SrSn₂Te₃ in P-3m1, no. 164 / BLYP / directionally averaged hole effective mass (harmonic mean) 0.202 m0
Sr₄SeS₂Te in Pmmm, no. 47, same cell size and shape as Ba₄SeS₂Te / HSE06 / nearest-neighbor distance averaged over all atoms 3.270 Å / mean distance d_avg of the 6 nearest atoms from the Sr site 3.323 Å
Sn₂Cd₂STe₂Se in Pm, no. 6 / rVV10 / ΔEf -0.37 eV/atom
PbAg₂SiS₃Se in P1, no. 1 / PBEsol / softest optical mode frequency at q = 0 (negative if unstable) 32.89 1/cm
MoWFe₆Si₄ in I4/mmm, no. 139 / r2SCAN / DOS near EF (about ±0.4 eV) 0.506 states/eV per atom / maximum zone-centre vibrational frequency of the computational cell 463.5 1/cm / ΔH_mix relative to WFe₃Si₂ (P4/mmm) and MoFe₃Si₂ (P4/mmm) -0.415 meV/atom
K₂ZnO₂ in I4/mmm, no. 139 / SevenNet-0 (machine-learned potential) (remark: without LO-TO splitting) / maximum zone-center phonon frequency (no LO-TO splitting) 711 1/cm
PdAl in R-3m / HSE12 / DOS near EF (about ±0.4 eV) 0.243 states/eV per atom
La₄O in Pm-3m, no. 221, (110) in-plane biaxial strain of -1.6% / HSE06 (remark: without LO-TO splitting) / maximum zone-center phonon frequency (no LO-TO splitting) 258 1/cm
BaPbTi₃O₈ in Cm, no. 8 / SevenNet-l3i5 (machine-learned potential) / volume 14.8 Å³/atom
LaAg₅ in P6/mmm, no. 191 / HSE06 / bulk modulus 73 GPa
MgSnSe2 in P-3m1 / PET-OMAD-S (machine-learned potential) / mean phonon thermal conductivity κph at a temperature of 300 K 1.556 W/(m K) / phonon thermal conductivity κph in the plane normal to c at 300 K 1.490 W/(m K) / κL,c(300 K) 1.690 W/(m K) / κl,avg (300 K, no isotope scattering) 1.568 W/(m K)
CsKZnSiTe₄ in I222, no. 23 / ωB97X / ΔH_mix relative to Cs₂ZnSiTe₄ (I-42m) and K₂ZnSiTe₄ (I-42m) 8.837 meV/atom
Sc2AgGa3 in Pmm2 / PET-OMat-S (machine-learned potential) / modulus of rigidity (Hill average) 49.18 GPa / aggregate Young's modulus Y (VRH) 123.1 GPa / Voigt-Reuss-Hill Poisson ratio ν_VRH 0.252 / polycrystalline longitudinal sound velocity 4.927 km/s / polycrystalline transverse sound velocity 2.838 km/s / θD from the mean sound velocity 355.1 K
W₁₀CuAg in Immm, no. 71 / r2SCAN+SOC / ΔEf 0.40 eV/atom
In₂BiPO₈ in Immm, no. 71 / Hartree-Fock / volume 11.2 Å³/atom
InAl₂B₂As₅ in R3m, no. 160, sheared by +3.38% between the [11-20] and [0001] axes / r2SCAN / calculated energy band gap 0.00 eV
RuSi4P4 in P1 / HSE06 / volume 16.6 Å³/atom
Cd₃Hg₃Se₂S₄ in Cm, no. 8 / HSE06 / lattice parameter a 15.64 Å / lattice constant b 4.240 Å / c lattice constant 10.08 Å / density 6.312 g/cm^3 / nearest-neighbor distance averaged over all atoms 2.571 Å / lattice parameter β (conventional cell) 105.4 °
zinc-blende GaSb in F-43m, +2% biaxial strain in the (001) plane, other dimensions held / PBEsol (remark: without LO-TO splitting) / maximum zone-center phonon frequency (no LO-TO splitting) 209 1/cm; vs experiment: GaSb (F-43m): highest zone-centre phonon = 226 cm⁻¹ (by Raman scattering, on a bulk sample)
YIrAl in P-62m, no. 189 / PBEsol / phonon-limited in-plane resistivity ρab at 300 K 106.2 micro-ohm cm / phonon contribution to the c-axis resistivity at 300 K 46.60 micro-ohm cm / electron-phonon coupling parameter 0.735 / electronic mean free path at T = 300 K 2.796 nm
α-NaAlO2 in R-3m / MACE-MPA-0 (machine-learned potential) / ΔEf -2.65 eV/atom; vs experiment: NaAlO2 (Pna21): formation enthalpy = -2.9434 eV/atom (298 K)
VNb in Imma, no. 74 / r2SCAN+D3(BJ) / DOS near EF (about ±0.4 eV) 1.518 states/eV per atom
W₂VMo in Fm-3m, no. 225, same cell size and shape as Nb₂VMo / BEEF-vdW (remark: without LO-TO splitting) / maximum zone-center phonon frequency (no LO-TO splitting) 255 1/cm
Au₄S₄I₃Br in P1, no. 1 / r2SCAN+D3(BJ) / average distance from I to the nearest atom 2.646 Å